A free-standing 2D crystal of Se5 Sn3 Te1 was studied in PBEsol (remark: doubtful), where its electron affinity χ equals 5.2 eV.
SiGe [Pmma] (-1% biaxial strain in the (100) plane) was studied in PBEsol (remark: without LO-TO splitting), where its top zone-centre optical mode equals 487 cm⁻¹. Experimentally, Si0.5Ge0.5 (diamond-type random alloy, Fd-3m) has a highest zone-centre phonon of 490 cm⁻¹ (film, 300 K, Raman scattering).
Within PBEsol, Mo1 Nb1 Pt4 W6 [Pm] ((010) in-plane biaxial strain of +2%) is found to have a DOS near E_F (about ±0.4 eV) of 0.713 states/eV per atom, a strain energy of 18.57 meV per atom and a direction-averaged in-plane stress σ_ip (positive for tension) of 9.194 GPa.
Cd1 Cl8 Li6 [Fm-3m] was studied in PBEsol (remark: doubtful: it includes the strain energy of another functional's geometry), where its E_f equals -1.7 eV/atom.